Calculations on Y2AuAlTe5 in P3m1 (+0.8% biaxial strain in the (10-10) plane) with rev-vdW-DF2 yield a volume of 30 Å³ per atom.
With PET-OMat-S (machine-learned potential), we obtain for Na3AsS4 in I-43m a volume of 23 Å³ per atom.
With MACE-MPA-0 (machine-learned potential), we obtain for trigonal ordered CuAl0.5Ga0.5O2 in No. 164 (biaxially strained by -2% in the (0001) plane) a volume of 11 Å³ per atom.
With PBE, we obtain for CuBiO2 in P3m1 (at 16 GPa) a volume of 14 Å³ per atom.
Calculations on trigonal Ge2As2Te5 in No. 164 (under 1.5 GPa) with LDA yield a volume of 25 Å³ per atom.
In experiments on Ge (Fd-3m), the volume is 22.63 Å³/atom (diffraction). Calculations on 4H-germanium with CHGNet 0.3.0 (machine-learned potential) yield a volume of 24 Å³ per atom.
When K3NaCr2O8 (P-3m1) at ambient pressure is measured, the volume is 15.96 Å³/atom (diffraction). With PET-OMAD-S (machine-learned potential), we obtain for K3NaCr2O8 in P-3m1 (at 3 GPa) a volume of 14 Å³ per atom.
With PBE, we obtain for Pt3Ni3Al2 in Pmmm (+2.4% biaxial strain in the (001) plane) a volume of 14 Å³ per atom.